Simulation summary

BLYP+D3 run on CdZnSeTe in Pmm2, (100) plane strained biaxially by -2.4%, remaining dimensions unchanged finished: calculated band gap = 0.83 eV
r2SCAN run on Mg4Bi2O9 in P-3c1 finished: calculated minimum direct band gap = 1.629 eV
PBEsol run on LiTaF3 in R-3 finished: density = 7.707 g/cm³, nearest-neighbor distance averaged over all atoms = 1.963 angstrom, unit-cell parameter a = 4.653 angstrom, unit cell dimension c = 16.88 angstrom, mean bond length between the Ta site and its 6 nearest neighbours = 2.194 angstrom
LDA run on Ga5P2As3 in I-4m2, (001) plane strained biaxially by -2.4%, remaining dimensions unchanged finished: electron band mass = 0.33 m_e
vdW-DF run on Al2Se2Te in R-3m, keeping the Ga2Se2Te lattice finished: electronic density of states near the Fermi level (within about 0.2 eV) = 0.177 states/eV per atom
r2SCAN run on AgCoBiO4 in R-3 finished: net magnetic moment μ = 0.00 μB/atom
PBEsol run on rock-salt RbBr, (001) in-plane biaxial strain of -1% finished: volume per atom = 39.4 Å^3/atom [experiment: unstrained RbBr (Fm-3m): volume = 40.65 Å³/atom (diffraction)]
r2SCAN run on RuPd2Ni3Si3 in Amm2 finished: electronic density of states near the Fermi level (within about 0.2 eV) = 0.440 states/eV per atom